* Ta2Zn3Al3 (Pmmm), Ga_Zn (next to 4 Al, 4 Ta and 4 Zn), sublattice concentration 1/12: PBEsol substitution energy 0.1 eV
* CrRu2Co (P4/mmm), neutral V_Cr, calculated in a cell of 32 atoms: PBEsol+DMFT largest lasting moment of a d shell in the paramagnet 0.680 μB, largest instantaneous moment of a d shell 2.240 μB
* LaAuCuGa2 (110) (P4/nmm), slab thickness = 6.5 Å: HSE06 density of states within about 0.2 eV of the Fermi level 0.682 states/eV per atom
* K2AuBi (Cmcm), Ge_Bi, sublattice concentration 1/8: r2SCAN net spin moment of the cell 1 μB, largest spin moment on one atom 0.217 μB
* RbAgC2 (P4/mmm): HSE06 calculated smallest direct gap 3.850 eV
* PtPd2In (P4/mmm), Au_Pd, x_Au = 6.25%: TM density of states within about 0.4 eV of the Fermi level 0.730 states/eV per atom
* RbLiCd3O4 (010) (Cm), slab thickness = 5.5 Å: MACE-MPA-0+D3(BJ) (machine-learned potential) surface energy 0.9 J/m²
* GeBi4Te7 (P-3m1), Se_Te (site 3 of 4), x_Se = 14.3%: LDA (VWN) calculated widest gap near the Fermi level 0.465 eV, calculated gap between filled and empty levels 0.465 eV [measured: undoped GeBi4Te7 (P-3m1): band gap = 0.22 eV (0 K, intrinsic conductivity against temperature)]
* ordered InSe0.75S0.25 (P2/m), two-dimensional crystal, number of layers: 2: rVV10 calculated band gap 0.9 eV
* Ti3CN2 (Cmcm), (001) surface, 8.5 Å film: LDA (remark: doubtful: it includes the strain energy of another functional's geometry) surface energy 1.9 J/m²
* ZrWMo2S8 (P-6m2): optB88-vdW (remark: doubtful: the cell's symmetry or starting geometry may have kept it from a lower structure) density of states within about 0.4 eV of the Fermi level 0.142 states/eV per atom
* Ca2Pd6Ga (001) (C2/m), slab thickness = 17.6 Å: HSE06 calculated band gap 0.0 eV
* Ba2ScFeO6 (Fm-3m), neutral O_i, 40-atom cell, chemical potentials of the pure elements: N12 (remark: not the ground state; doubtful: it includes the strain energy of another functional's geometry) defect formation energy 1.5 eV
* Cd2ZnSeTe2 (Cmc21), (010) surface, 7.6 Å film: HSE06 mean distance to the nearest neighbour 2.567 Å, distance between the film's outermost nuclei 5.641 Å, shortest distance between two atoms 2.341 Å
* HfFePtAl (F-43m), (110) surface, 10.9 Å film: mBEEF density of states within about 0.2 eV of the Fermi level 0.598 states/eV per atom, spin polarisation near the Fermi level -11.38 %, largest spin moment on one atom 2.595 μB
* GdB2 (11-20) (P6/mmm), slab thickness = 8.2 Å: HSE06 density of states within about 0.2 eV of the Fermi level 0.270 states/eV per atom, spin polarisation near the Fermi level -12.91 %, largest spin moment on one atom 7.127 μB
* Cs2NaUCl6 (Fm-3m), Br substituting for Cl, 1 in 18: r2SCAN (remark: doubtful) calculated gap between filled and empty levels 1.710 eV
* TaTe5 (Cmcm): v2-sregTM density of states within about 0.4 eV of the Fermi level 0.465 states/eV per atom
* Sc5ZrSb6 (010) (C2/m), slab thickness = 6.1 Å: HSE06 work function 4.0 eV
* Pt7Ni2 (P-31m): PBEsol volume 14 Å³ per atom
* ordered PbS0.375Se0.375Te0.25 (Pm), Al_Pb (site 1 of 8), sublattice concentration 1/16: r²SCAN+SOC (remark: doubtful: it includes the strain energy of another functional's geometry) substitution energy -0.3 eV
* CsYZnSe3 (Cmcm): r²SCAN+D3(BJ)-ATM calculated widest gap near the Fermi level 2.644 eV, calculated gap between filled and empty levels 2.644 eV [measured: optical gap = 2.29 eV (orthorhombic, (001) face)]
* BaSrPt (F-43m), Al_Pt, sublattice concentration 1/8: HSE06 (remark: doubtful: the moment doesn't fit the electron count, so bands are partly filled on this k-mesh) calculated gap between filled and empty levels 0.000 eV, net spin moment of the cell 1.75 μB, largest spin moment on one atom 0.070 μB
* Mo5RuAl2 (P-4m2), neutral C_i, 32-atom cell, chemical potentials of the pure elements: PBEsol (remark: doubtful: a label or description may not fit the structure that was computed) defect formation energy 2.6 eV